Compound; Symmetry; Case; experiment; Theory; Average volume per atom [Å^3/atom]
alpha-quartz germanium oxide; -; -; volume = 13.54 Å³/atom (298 K, diffraction); PBEsol; 13.6
trigonal elemental selenium; -; +0.8% biaxial strain parallel to (10-10); unstrained Se (P3221): volume = 27.10 Å³/atom (diffraction); PBE+D3(BJ); 24.4
ordered Sn0.4Ge0.6S0.2Se0.8; No. 8; -; -; r²SCAN; 24.9
CsW2O6; Fd-3m; -; -; PET-OMAD-S (machine-learned potential); 15.4
stannic oxide; No. 227; -; SnO2 (P42/mnm): volume = 11.91 Å³/atom (diffraction); PBE; 29.6
TiNbAl6; No. 12; +1% biaxial strain parallel to (100); -; LDA; 15.5
MnFePdNi5; P4/mmm; -1.5% biaxial strain in the (001) plane; -; PET-OMat-S (machine-learned potential); 11.6
ordered Ba0.5Ca0.5TiO3; No. 123; -; -; PBE; 12.4